First-principles data

compound; space group; method; result; experimental value
In1 Rh1 Ru1 Sc1; Pmmm, No. 47; DFT (r2SCAN); (ρλ)_max (worst transport axis) 13.9 ×10⁻¹⁶ Ω m²; -
NiP; Pbca; DFT (r2SCAN); "C11 282 GPa; C12 99.9 GPa; C13 87.1 GPa; C22 273 GPa; C23 135 GPa; C33 275 GPa"; -
As2 Sn2 Te5; P-3m1, No. 164; r2SCAN+rVV10; mean atomic volume 29.4 Å^3/atom; -
Cl9 Na2 O2 Pr4; P21/m, No. 11; DFT (r2SCAN); mean atomic volume 24.9 Å^3/atom; volume = 24.35 Å³/atom (diffraction)